Calculated properties

compound	space group	system	theory	remark	result	measured
Na2Ca2Cu5O10	C2/m	-	r²SCAN	-	ρ 4.30 g/cm^3; E_coh per atom 4.28 eV atom⁻¹; density of states at the Fermi energy 0.20 per eV per atom	-
Cs₂MgSiO₄	F4̄3m, cubic	-	GGA-PBE	-	mean atomic volume 17.9 Å3/atom	-
Rb₅I₃BrCl	R3m, rhombohedral	-	HSE	-	calculated smallest direct gap 4.87 eV	-
BaMnF₄	Cmc2₁, orthorhombic	-	r²SCAN	-	ρ 4.69 g/cm^3; energy relative to competing phases -8 meV per atom; E_coh per atom 5.01 eV atom⁻¹	density 4.634 g/cm³ (X-ray density)
ScTiBe2Si2	P-3m1	-	r²SCAN	-	total magnetic moment per atom 0.00 μB/atom	-
Ba(OH)₂·3H₂O	Pm, monoclinic	-	r²SCAN	-	mean atomic volume 8.1 Å3/atom	BaH8O5 (Pnma): volume 9.28 Å³/atom (diffraction)
ScOs₂B₂	Fddd, orthorhombic	-	r²SCAN	-	total magnetic moment per atom 0.00 μB/atom	-
Sr2ScPaO6	P21/c	no spin	r²SCAN	-	calculated bandgap 3.82 eV	-
RbOH·2H₂O	P4mm, tetragonal	-	r2SCAN+rVV10, harmonic	-	r2SCAN wavenumber of the lowest Γ-point optical phonon (negative when imaginary) 89 cm^-1; r2SCAN maximum zone-center phonon frequency without the nonanalytic correction 3799 cm^-1; lowest r2SCAN vibrational frequency among modes that double the unit cell (negative for an imaginary mode) 47 cm^-1; softest unstable phonon frequency calculated with the r2SCAN functional (negative, or 0 if there is none) 0 cm^-1; r²SCAN maximum phonon frequency ω_max 3801 cm^-1; r2SCAN phonon frequency averaged over all modes 1048 cm^-1	-
NbMn₂B₄	Immm, orthorhombic	-	r²SCAN	-	total magnetic moment per atom 0.67 μB/atom	-
KLiMg₂Bi₂	P3̄m1, trigonal	-	r²SCAN	-	total magnetic moment per atom 0.00 μB/atom	-
CuCrO₄	Cmcm, orthorhombic	-	r2SCAN+U	-	calculated bandgap 0.70 eV	-
PaOs	Cmcm, orthorhombic	-	r²SCAN	-	calculated bandgap 0.00 eV	-
Mn₂FeO₂(AsO₄)	P1̄, triclinic	-	r2SCAN+U	-	mean atomic volume 12.0 Å3/atom	-
CoTiO₃	R3̄, rhombohedral	-	r2SCAN+U	-	calculated smallest direct gap 2.91 eV	-
Gd₃ZrAs₄	Pm3̄m, cubic	-	r²SCAN	-	modulus of rigidity 60 GPa; Young's modulus (Y) 147 GPa	-
Li₂S	P6̄2m, hexagonal	-	r²SCAN	-	E_form -1.44 eV atom⁻¹	Li2S (cubic, Fm-3m): formation enthalpy -446.9 kJ/mol (298 K)
Ti4MoSiB2	I4/mcm	-	the RPA on formation and cohesion (on PBEsol's orbitals)	from hcp Ti	formation energy from exact exchange plus RPA correlation (EXX+RPA) -0.70 eV atom⁻¹	-
AgCd₂GaTe₄	I4̄2m, tetragonal	-	r²SCAN	-	total magnetic moment per atom 0.00 μB/atom	-
AgMnF6	P-1	element: Li	r2SCAN+U	-	V_avg for Li intercalation 5.24 V; Li insertion capacity 94 mAh/g	-
cubic ZrOS	-	-	r²SCAN	-	ρ 4.94 g/cm^3; energy relative to competing phases -31 meV per atom; E_coh per atom 6.63 eV atom⁻¹	density 4.87 g/cm³ (cubic)
Sr₂FeTiO₆	P4/mmm, tetragonal	-	r²SCAN	-	total magnetic moment per atom 0.39 μB/atom	-
BaCaThO₄	Cmc2₁, orthorhombic	-	r²SCAN	-	mean atomic volume 17.1 Å3/atom	-
Rb2MoBr6	P4/mnc	-	r2SCAN+U+rVV10	-	largest atomic magnetic moment 1.60 μB; saturation magnetisation μ_0M_s 0.00 T; min(E_non-FM) − EFM -4 meV per magnetic atom	-
cubic VFeSb	-	spin-paired calculation	r2SCAN+rVV10	-	ρ 8.04 g/cm^3; E_coh per atom 4.34 eV atom⁻¹	-
Ba₈Ni	P6̄m2, hexagonal	-	r²SCAN	-	ρ 3.65 g/cm^3; E_coh per atom 2.34 eV atom⁻¹; density of states at the Fermi energy 0.73 per eV per atom	-
Ti₃Pt	Pm3̄m, cubic	-	r²SCAN	-	ρ 8.72 g/cm^3; energy relative to competing phases 169 meV per atom; E_coh per atom 5.46 eV atom⁻¹; density of states at the Fermi energy 1.46 per eV per atom	-
Y₃CrO₆	R3̄, rhombohedral	-	r2SCAN+U	-	mean atomic volume 13.4 Å3/atom	-
YNi₄Cu	P6̄m2, hexagonal	-	GGA-PBEsol	the magnetic order is undecided	largest atomic magnetic moment 0.12 μB; saturation magnetisation μ_0M_s 0.06 T; magnitude of the spin polarisation of the Fermi-level density of states 25 %; min(E_non-FM) − EFM 0.0 meV per magnetic atom	-
CsVTe2	I-4m2	-	GGA-PBE	-	ρ 4.76 g/cm^3; energy relative to competing phases 103 meV per atom; E_coh per atom 3.25 eV atom⁻¹; density of states at the Fermi energy 0.41 per eV per atom	-
Ti₂GeO₆	C2, monoclinic	-	HSE	-	calculated bandgap 4.59 eV	-
ThIr₂C	P6₂22, hexagonal	-	r²SCAN	-	mean atomic volume 16.5 Å3/atom	-